Computed values

With DFT (r2SCAN), we obtain for Na6AuCuO4 in Cmmm a m$_{e}$* of 1.38 m0.
Calculations on an AlSSeTl(11$\bar{2}$0) slab in R3m, #160 (7.3 Å film) with DFT (LDA) yield an ionization potential of 5.56 eV.
Calculations on Na3Y3Se5S in Cm with DFT (r2SCAN) yield a formation energy from the elements of -2.03 eV atom⁻¹.
Calculations on As$_{2}$MoP$_{2}$Re in P1, #1 with DFT (PBEsol) yield an average volume per atom of 15.4 Å^3/atom.
Calculations on NbS$_{3}$Se$_{5}$W$_{3}$ in Pm, #6 with DFT (LDA) yield a formation energy from the elements of -0.81 eV atom⁻¹.
Calculations on In$_{9}$KNi$_{2}$ in P6/mmm, #191 with DFT (PBE) yield a formation energy from the elements of -0.13 eV atom⁻¹.
With DFT (PBE), we obtain for a (11$\bar{2}$0)-oriented surface of NaYO$_{2}$ (sodium yttrium oxide) in R$\bar{3}$m, #166 (5.1 Å film) an E$_{surf}$ of 1.52 J m⁻².
Calculations on LiZn in Pm$\bar{3}$m, #221 with MS2 yield a density of states within about 0.2 eV of the Fermi energy of 0.299 states/eV per atom and an avg. Fermi velocity v$_{F}$ of 10.67 10⁵ m/s.
With DFT (PBEsol), we obtain for B$_{4}$NP$_{3}$ in P$\bar{4}$3m, #215 a theoretical bandgap of 0.44 eV.
Calculations on substitutional Mo on the Ti site (MoTi) (site 3 of 3) in ordered Hf$_{0.25}$Ti$_{0.75}$Si$_{0.75}$Ge$_{0.25}$ in Pm, #6 (1 in 12) with DFT (r2SCAN) yield a lattice parameter a of 5.073 angstrom, a lattice parameter b of 3.690 angstrom, a cell parameter along the c axis of 6.646 angstrom, an average bond length at the dopant site (7 nearest neighbors) of 2.665 angstrom and a per-atom volume change ΔV/V$_{0}$ of -0.400 %.
Calculations on a neutral Si interstitial in SnSi3O8 in C2 (24-atom cell, from the pure elements) with revPBE (remark: doubtful: it includes the strain energy of another functional's geometry) yield a formation energy of 1.18 eV.
With DFT (PBEsol), we obtain for a thin (100)-oriented layer of ordered PtGe$_{0.5}$Si$_{0.5}$ (about 7 Å thick (on the ordered crystal's own axes), with Pb for the outermost Ge) an average distance from each atom to its closest neighbor of 2.437 angstrom, a thickness d from the bottommost to the topmost atom of 6.772 angstrom and a nearest-neighbour distance from a substitution site to the rest of the slab of 2.829 angstrom.
With DFT (LDA), we obtain for a L11 CuNi(11$\bar{2}$0) slab (3.7 Å film) an E$_{vac}$ − E$_{F}$ of 4.85 eV.
With HSE06@PBE, we obtain for the (100) surface of ZrSe2 in Pca21 (6.7 Å film) an ionization potential of 4.50 eV. Experimentally, ZrSe2 (P-3m1) has an ionisation energy of 6.12 eV (single crystal, (001) face, photoemission).
With DFT (PBE), we obtain for substitutional Nb on the Ti site (NbTi) (next to 4 Ge and 6 Si) in GeSiTi in F222, #22 (12.5% Nb) a lattice parameter a of 4.933 angstrom, a lattice parameter b of 8.473 angstrom, a cell parameter along the c axis of 8.722 angstrom, an average bond length at the dopant site (10 nearest neighbors) of 2.759 angstrom and a per-atom volume change ΔV/V$_{0}$ of 0.299 %.
Calculations on MgHf2N3I in P4/mmm with DFT (r2SCAN) yield a lattice parameter a of 3.167 angstrom and a cell parameter along the c axis of 10.47 angstrom.